First-principles data

Stillinger-Weber (force field) run on 10H-ZnS finished: volume = 19.7 Å³/atom [measured: volume 19.76 Å³/atom (10-layer polytype, diffraction)]
GGA-PBE run on BaCa2As2 (Cmc2_1) finished: volume = 31.6 Å³/atom